Computed values

ordered Hg0.8Zn0.2Se [R3m, #160]
functional: DFT-PBE
heat of formation: -0.28 eV/atom

La2CeIr9 [R3m, #160]
functional: DFT-r2SCAN
heat of formation: -0.62 eV/atom

ordered Hf0.5Zr0.5S2 [C2/m, #12], free-standing 2D crystal, 1 layer
functional: PET-OMat-S (machine-learned potential)
remark: doubtful: it includes the strain energy of another functional's geometry
heat of formation: -1.57 eV/atom

TiS2 [P-3m1, #164]
functional: PET-OMat-S (machine-learned potential)
remark: doubtful: it includes the strain energy of another functional's geometry
heat of formation: -1.26 eV/atom
measured: formation enthalpy = -407 kJ/mol (powder, thermochemical tables of Kubaschewski et al.)